DFT results

formula  space group  system  method  remark  result  experiment
rhombohedral Co$_{3}$Cs$_{4}$F$_{12}$  R$\bar{3}$m, No. 166  -  r²SCAN+U  -  volume 18.9 Å3/atom  -
monoclinic Mn$_{5}$Li$_{2}$F$_{12}$  C2/m, No. 12  -  GGA-PBE  -  crystal density 3.42 g cm⁻³; atomisation energy per atom 4.34 eV atom⁻¹  -
tetragonal MgLi$_{2}$SiO$_{4}$  I$\bar{4}$2m, No. 121  -  r²SCAN  -  volume 10.1 Å3/atom  MgLi2SiO4 (P21/c): volume = 10.51 Å³/atom (diffraction)
monoclinic PtPd$_{2}$Cu$_{3}$Tl$_{2}$O$_{8}$  C2/c, No. 15  -  r²SCAN+rVV10  the magnetic order is undecided  maximum on-site magnetic moment 0.55 μ_B; min(E$_{non}$-FM) − E$_{FM}$ -26 meV per magnetic atom  -
tetragonal MnSr$_{2}$SbO$_{6}$  I4/mmm, No. 139  -  r²SCAN  -  net spin moment 0.40 μB per atom  -
TlHgF3  Pm-3m  -  r²SCAN  -  crystal density 8.27 g cm⁻³; E$_{hull}$ (compound itself excluded from the hull) 54 meV per atom; atomisation energy per atom 2.74 eV atom⁻¹  -
orthorhombic PtLaSi$_{2}$  Cmcm, No. 63  -  r²SCAN  -  crystal density 8.23 g cm⁻³; E$_{hull}$ (compound itself excluded from the hull) -23 meV per atom; atomisation energy per atom 5.84 eV atom⁻¹; electronic density of states at the Fermi level N(E$_{F}$) 0.33 per eV per atom  -
cubic Cs$_{2}$SeF$_{6}$  Fm$\bar{3}$m, No. 225  NSP calculation  r²SCAN  -  computed E$_{gap}$ 4.78 eV  -
tetragonal Al$_{2}$GaOs  P4$_{2}$/mnm, No. 136  -  GGA-PBE  -  volume 18.1 Å3/atom  -
C2H4O2Se  P21  -  r²SCAN+D3  -  net spin moment 0.00 μB per atom  -
Fe4CoIr3  P4/mmm  -  r²SCAN  -  net spin moment 0.00 μB per atom  -
rhombohedral VF$_{3}$  R$\bar{3}$c, No. 167  -  HSE06+D3  -  net spin moment 0.00 μB per atom  -